First-principles data

## niobium-tin (Pm-3m, No. 221)
PW91 results
density of states within about 0.2 eV of the Fermi level: 1.041 states/eV per atom

## Co3Cu3Sb2 (cobalt copper antimonide) (P-4m2, No. 115)
MACE-MPA-0 (machine-learned potential) results
bulk modulus: 139 GPa

## SnGe2C (R3m, No. 160)
rev-vdW-DF2 results
density of states within about 0.2 eV of the Fermi level: 0.063 states/eV per atom

## InNa2AgO2 (indium sodium silver oxide) (I4mm, No. 107)
PBE results
remark: without LO-TO splitting
highest zone-center phonon: 495 cm⁻¹

## TiTa2NbC4 (titanium tantalum niobium carbide) (Cmmm, No. 65), +1.6% (001) biaxial strain
LDA results
calculated band gap: 0.00 eV

## As4Se3S3, sheet
r2SCAN results
remark: doubtful
hole mass (harmonic mean over directions): 1.042 m_e

## tetragonal BaFe2As2 (I4/mmm)
RPBE results
magnetic moment: 0.00 μB per atom

## Hf4WSi5 (R-3m)
r2SCAN+SOC results
remark: doubtful
density of states within about 0.2 eV of the Fermi level: 0.225 states/eV per atom

## Ta3Nb5N8 (P3m1)
PBE results
remark: doubtful: it includes the strain energy of another functional's geometry
formation energy: -1.21 eV per atom

## Pd-Ni-In compound PdNi6In5 (Imm2, No. 44), -1% (001) biaxial strain
PBEsol results
density of states within about 0.4 eV of the Fermi level: 0.585 states/eV per atom
energy relative to the unstrained cell: 2.251 meV/atom
mean in-plane stress, positive in tension: -2.129 GPa

## cristobalite-type germanium dioxide (P41212, No. 92), -0.8% (001) biaxial strain
PBE results
energy relative to the unstrained cell: 0.413 meV/atom
mean in-plane stress, positive in tension: -0.337 GPa

## HfSnSe4 (hafnium tin selenide) (R-3m, No. 166)
PET-OMAD-S (machine-learned potential) results
volume: 23.6 Å³ per atom

## BaPbHf2O6 (barium lead hafnium oxide) (Amm2, No. 38)
HSE06@PBE results
calculated smallest direct gap: 5.141 eV

## ordered In0.5Ga0.5P0.5As0.5 (P3m1, No. 156)
r2SCAN results
remark: doubtful: it includes the strain energy of another functional's geometry
formation energy: -0.37 eV per atom

## silicon diselenide (P6222, No. 180)
PET-OMat-S+D3(BJ) (machine-learned potential) results
volume: 31.5 Å³ per atom
expt.: SiSe2 (Ibam): volume = 28.28 Å³/atom (diffraction)

## ordered Sr0.5Ca0.5SnO3 (P4/mmm, No. 123)
PBE results
remark: doubtful
hole mass (harmonic mean over directions): 1.027 m_e

## ordered Cs0.5Rb0.5SnI3 (P4/mmm, No. 123)
HSE06@PBE results
calculated smallest direct gap: 0.777 eV
expt.: Cs0.5Rb0.5SnI3 (alloy, Pnma): band gap = 1.5 eV (film, photoluminescence peak)

## zinc-blende gallium antimonide (F-43m, No. 216), +1.5% (110) biaxial strain
PBEsol results
remark: without LO-TO splitting
highest zone-center phonon: 221 cm⁻¹
expt.: GaSb (F-43m): highest zone-centre phonon = 226 cm⁻¹ (by Raman scattering, on a bulk sample)

## Ge2C (P3m1, No. 156), at p = 6 GPa
GFN1-xTB (tight binding) results
volume: 15.5 Å³ per atom

## InB5N6 (P-6m2, No. 187)
LDA results
remark: doubtful: it includes the strain energy of another functional's geometry
formation energy: 0.21 eV per atom

## In4Ga2P3As3 (Cm), -1% biaxial strain in the (001) plane
HSE06@PBE results
calculated smallest direct gap: 1.016 eV

## MnGeS2 (C2/m), -1.5% biaxial strain in the (001) plane, other dimensions held
r2SCAN results
largest spin moment on one atom: 4.332 μB

## niobium dioxide (Pa-3, No. 205)
MACE-MPA-0 (machine-learned potential) results
volume: 11.2 Å³ per atom
expt.: NbO2 (I41/a): volume = 11.69 Å³/atom (diffraction)

## ordered In0.25Ga0.75N (P3m1, No. 156), uniaxial strain ε = -2.4% along [0001]
MACE-MPA-0 (machine-learned potential) results
energy relative to the unstrained cell: 6.585 meV/atom
uniaxial stress, positive in tension: -6.826 GPa

## bracewellite (HCrO2)
MACE-MPA-0 (machine-learned potential) results
energy relative to the Cmcm structure: -50.99 meV/atom

## Ca-Pd compound CaPd5 (P6/mmm, No. 191)
PBEsol results
remark: without LO-TO splitting
highest zone-center phonon: 282 cm⁻¹

## RbLuAsI (R3m, No. 160)
PBE+D3(BJ) results
lowest optical phonon at the zone centre (negative if imaginary): 58.63 cm⁻¹

## Ga3NPAs (P3m1, No. 156), (11-20)-plane biaxial strain: +2.4%, cell clamped out of plane
PET-OMat-S (machine-learned potential) results
energy relative to the unstrained cell: 12.20 meV/atom
mean in-plane stress, positive in tension: 4.060 GPa

## ZrTa2C3 (zirconium tantalum carbide) (P-3m1, No. 164)
revPBE results
density of states within about 0.2 eV of the Fermi level: 0.280 states/eV per atom

## WNb3S7Se (P3m1), -0.5% biaxial strain in the (0001) plane
PBE+D3(BJ) results
volume: 18.5 Å³ per atom

## Pt3PdGeSi3 (Pm, No. 6), -1% (100) biaxial strain
PBE results
density of states within about 0.2 eV of the Fermi level: 0.248 states/eV per atom
energy relative to the unstrained cell: 2.318 meV/atom
mean in-plane stress, positive in tension: -2.409 GPa

## beta-Fe2PO5
MACE-MPA-0 (machine-learned potential) results
volume: 11.7 Å³ per atom
expt.: volume = 11.08 Å³/atom (293 K, diffraction)